Simulation summary

rocksalt CdTe (#225) was studied in PET-OMat-S (machine-learned potential), where its cell volume per atom equals 28.9 Å^3/atom. Measurements on CdTe (F-43m) find a volume of 34.01 Å³/atom (diffraction).

Within PBE+U, rocksalt NiO (remark: not the ground state) is found to have a cell volume per atom of 9.6 Å^3/atom. Experimentally, it has a volume of 9.12 Å³/atom (diffraction).

Ni3CuAl4 (P4/mmm) (+1.5% uniaxial strain along [001]) was studied in PET-OMat-S (machine-learned potential), where its cell volume per atom equals 12.3 Å^3/atom.

Sn2Ge3Si3 (#156) (at 4 GPa) was studied in PBEsol, where its cell volume per atom equals 23.1 Å^3/atom.

Within r²SCAN+rVV10, L10 GaMn (P4/mmm) (remark: not the ground state; doubtful: it relaxed to a cell whose proportions differ from the given one's by over 8%) is found to have a cell volume per atom of 14.6 Å^3/atom.

Cs2CuBiCl6 (#123) was studied in PBEsol, where its cell volume per atom equals 29.0 Å^3/atom.

Within PBE, FeNi2 (#63) is found to have a cell volume per atom of 11.2 Å^3/atom.

KNi2Hg9 (#191) was studied in PBE, where its cell volume per atom equals 25.0 Å^3/atom.

Ba2InVO6 (#123) was studied in r²SCAN, where its cell volume per atom equals 13.6 Å^3/atom.

Within PET-OMat-S (machine-learned potential), NiCuAl2 (#99) is found to have a cell volume per atom of 13.0 Å^3/atom.

PdSi (#221) was studied in LDA, where its cell volume per atom equals 13.6 Å^3/atom. As measured, PdSi (Pnma) has a volume of 14.51 Å³/atom (diffraction).

RbCaClI2 (#123) (at 4 GPa) was studied in MACE-MPA-0+D3(BJ) (machine-learned potential), where its cell volume per atom equals 35.0 Å^3/atom.

zincblende SnC (#216) (ε_[110] = +1.6%, uniaxial) was studied in BLYP, where its cell volume per atom equals 18.0 Å^3/atom.

Within PET-MAD-S 1.6 (machine-learned potential), PbSiCSe (R3m) (at 2 GPa) is found to have a cell volume per atom of 22.4 Å^3/atom.

Within PET-OMat-S (machine-learned potential), NbBGe2 (#160) is found to have a cell volume per atom of 15.6 Å^3/atom.

V3CrO8 (#12) (-1.5% (100) biaxial strain) was studied in PET-OMat-S (machine-learned potential), where its cell volume per atom equals 10.2 Å^3/atom.

Sc2LaAlO6 (R3) was studied in MS2, where its cell volume per atom equals 11.5 Å^3/atom.

spinel ZnCo2S4 was studied in RPBE, where its cell volume per atom equals 16.4 Å^3/atom.

Within PBEsol, BaCu2Se2 (#139) is found to have a cell volume per atom of 20.6 Å^3/atom. In experiments on it, the volume is 21.52 Å³/atom (diffraction).

Si2CO6 (#21) was studied in r²SCAN, where its cell volume per atom equals 11.5 Å^3/atom.

Within PET-MAD-S 1.6+D3(BJ) (machine-learned potential), Ca2NH (P-3m1) is found to have a cell volume per atom of 15.8 Å^3/atom. As measured, Ca2NH (Fd-3m) has a volume of 16.28 Å³/atom (293 K, diffraction).

NiRuCl6 (C2) was studied in PBE+D3(BJ), where its cell volume per atom equals 21.7 Å^3/atom.

Within r²SCAN, Hf2WMo3N6 (#156) is found to have a cell volume per atom of 10.6 Å^3/atom.

Within LDA, delta′-NbN (ε_[0001] = +2%, uniaxial) is found to have a cell volume per atom of 10.3 Å^3/atom. In the lab, unstrained NbN (P63/mmc) shows a volume of 10.55 Å³/atom (diffraction).

In4TeSe2S (#160) (-2.25% (0001) biaxial strain) was studied in PBE+D3(BJ), where its cell volume per atom equals 29.0 Å^3/atom.

Cd2SSe (#156) (ε_[0001] = -1.5%, uniaxial) was studied in PBEsol, where its cell volume per atom equals 26.1 Å^3/atom.

Within PBE, Al3Ti2N3O4 (#119) (at 8 GPa) is found to have a cell volume per atom of 10.5 Å^3/atom.

Within PBE+U, K3Mn2NiF9 (#194) is found to have a cell volume per atom of 15.2 Å^3/atom.

ScAl3N4 (#221) was studied in PET-OMat-S (machine-learned potential), where its cell volume per atom equals 9.4 Å^3/atom.

InGaSb2 (#156) (+1% (0001) biaxial strain) was studied in rSCAN, where its cell volume per atom equals 32.7 Å^3/atom.

YGaN2 (#156) was studied in LDA, where its cell volume per atom equals 14.2 Å^3/atom.

Within SevenNet-l3i5 (machine-learned potential), quartz (SiO2) (#152) is found to have a cell volume per atom of 13.4 Å^3/atom. When it is measured, the volume is 12.58 Å³/atom (diffraction).